Within HSE06, Ti2Bi5O12 (C2/m, No. 12) is found to have a volume of 13.9 Å³ per atom.
Sr2MnSO6 (Fm-3m) was studied in PBEsol (remark: not the ground state), where its volume equals 10.9 Å³ per atom.
MgAg2SnTe4 (I-42m, No. 121) was studied in r2SCAN, where its volume equals 33.7 Å³ per atom.
Within r2SCAN, ZnSe (P3m1) is found to have a volume of 22.7 Å³ per atom. In experiments on ZnSe (F-43m), the volume is 22.55 Å³/atom (diffraction).
MgSe (P4_2/mnm, No. 136) (-0.8% biaxial strain in the (100) plane) was studied in CHGNet 0.3.0 (machine-learned potential), where its volume equals 27.8 Å³ per atom.
TiZrGe (Ima2, No. 46) was studied in optB86b-vdW, where its volume equals 18.1 Å³ per atom.
Within PET-OMAD-S (machine-learned potential), HfNb3Ti2N6 (P3m1) is found to have a volume of 10.2 Å³ per atom.
2H-CrS2 (P6_3/mmc, No. 194) was studied in LDA, where its volume equals 15.5 Å³ per atom.
cubic CdS (F-43m, No. 216) was studied in PET-OMat-S (machine-learned potential), where its volume equals 26.1 Å³ per atom. As measured, it has a volume of 24.81 Å³/atom (diffraction).
Within PBEsol+U, Zn4SSe3 (P-43m, No. 215) is found to have a volume of 21.7 Å³ per atom.
BeZnBr4 (I222, No. 23) was studied in SevenNet-l3i5+D3(BJ) (machine-learned potential), where its volume equals 27.8 Å³ per atom.
ScBiO3 (Cc, No. 9) (-1.5% biaxial strain in the (001) plane) was studied in PBE0, where its volume equals 13.5 Å³ per atom. Measurements on unstrained ScBiO3 (C2) find a volume of 13.73 Å³/atom (diffraction).
SnSi3 (P-4m2, No. 115) (at 0.5 GPa) was studied in MS0, where its volume equals 23.2 Å³ per atom.
Within HSE06, HfNb3Ru2Zn2 (I4mm, No. 107) is found to have a volume of 16.3 Å³ per atom.
Li2YSbSe4 (P2/m, No. 10) was studied in PBEsol, where its volume equals 22.4 Å³ per atom.
Within r2SCAN, Rb4AuI3 (Cmmm, No. 65) is found to have a volume of 48.7 Å³ per atom.
Within MACE-MPA-0 (machine-learned potential), Ba3Lu4O9 (R3, No. 146) (-1.2% biaxial strain in the (10-10) plane) is found to have a volume of 16.2 Å³ per atom. In experiments on unstrained Ba3Lu4O9 (R3), the volume is 16.24 Å³/atom (diffraction).
Within r2SCAN, ScGaCO (P6_3mc, No. 186) is found to have a volume of 12.0 Å³ per atom.
BaMg2O3 (Immm, No. 71) (+1.6% biaxial strain in the (100) plane) was studied in PBEsol, where its volume equals 13.3 Å³ per atom.
Within HSE06, LiGa3As2Te2 (P-4m2, No. 115) is found to have a volume of 26.0 Å³ per atom.
N (C2/c, No. 15) (at 8 GPa) was studied in rVV10, where its volume equals 12.6 Å³ per atom.
AlB (R-3m, No. 166) was studied in BEEF-vdW, where its volume equals 10.7 Å³ per atom.
MgIn2SiO6 (R3, No. 146) was studied in WC, where its volume equals 10.6 Å³ per atom.
Within r2SCAN, AgTlSe2 (R-3m) is found to have a volume of 23.4 Å³ per atom. Measurements on AgTlSe2 (P-31m) find a volume of 28.01 Å³/atom (diffraction).